First-principles data

Ni2Bi3 (space group #12) by DFT (r2SCAN) -> volume 21.8 Å³/atom
HgZn15Ta8N24 (space group P1) by r2SCANh -> volume 12.7 Å³/atom
Ca7Hg(O2)8 (space group #1) by r2SCAN0 -> volume 12.4 Å³/atom
massicot (PbO) by HSE06+D3 -> volume 18.5 Å³/atom; vs measured: volume 19.08 Å³/atom (diffraction)